formula, space group, method, volume [Å³/atom], expt.
Sn₂SbTaO₆, "Pmm2, orthorhombic", DFT-PBEsol, 15.0, -
scandium aluminate, "Cc, monoclinic", DFT-PBE, 14.8, "ScAlO3 (Pnma): volume = 9.30 Å³/atom (283 K, diffraction)"